DFT results

Compound; Space group; Case; Functional; Remark; Result; expt.
(110)-oriented double perovskite Ba2CaO6W surface; Fm-3m; 11.8 Å thin film; HSE06; -; calculated direct band gap 3.973 eV; bulk Ba2CaO6W (I4/m): band gap = 3.6 eV (powder, diffuse reflectance)
CsRhSe2; P-3m1; -; HISS; -; calculated direct band gap 2.526 eV; -
barium gold tin sulfide BaAu2SnS4; I222; (010)-oriented surface, 7.7 Å thin film; MS0; -; calculated direct band gap 2.270 eV; -
Li2ZnGeO4; Pmn21; -; PBEsol; -; calculated direct band gap 3.125 eV; -
LiCaAs; Pnma; (001) surface, 15.7 Å film; HISS; -; calculated direct band gap 1.381 eV; -
barium calcium silicide BaCaSi; Pnma; (100)-oriented surface, 12.7 Å thin film; HISS+SOC; doubtful: the gap is so narrow that the bands may be crossed or inverted; calculated direct band gap 0.259 eV; -
Ag2Ba2S2Se; C2/m; -; HSE06; -; calculated direct band gap 2.036 eV; -
(001)-oriented CoPTe surface; P213; 11.5 Å thin film; r2SCAN; -; calculated direct band gap 0.246 eV; -
indium gallium telluride InGaTe2; P-3m1; free-standing 2D crystal, 3-layer-thick film; HSE06+D3; -; calculated direct band gap 1.432 eV; -
Pt2SSe3; Cm; free-standing 2D crystal, 2-layer-thick film; HSEsol; -; calculated direct band gap 1.419 eV; -
cadmium mercury zinc sulfide CdHg2Zn2S5; R3m; (11-20)-oriented surface, 8.0 Å thin film; PBEsol+D3(BJ); -; calculated direct band gap 1.646 eV; -
Al2Se4Te; I4/m; -; MGGAC; -; calculated direct band gap 2.658 eV; -
AuGaS2; Cc; -; HISS; -; "calculated direct band gap 3.187 eV; hole effective mass (harmonic mean over directions) 0.433 mₑ"; -
Ag6TeO6; R-3; (11-20) surface, 5.1 Å film; HSE03; -; calculated direct band gap 0.981 eV; -
indium aluminum antimonide InAlSb2; P-4m2; (100)-oriented surface, 6.7 Å thin film; HSE06; -; calculated direct band gap 1.024 eV; -
strontium cobalt germanide SrCo4Ge6; -; (001)-oriented film, ~8 Å thick, indexed on the ordered crystal's axes, outermost Ge replaced by Si; vdW-DF-C09; doubtful: the gap is so narrow that the bands may be crossed or inverted; calculated direct band gap 0.090 eV; -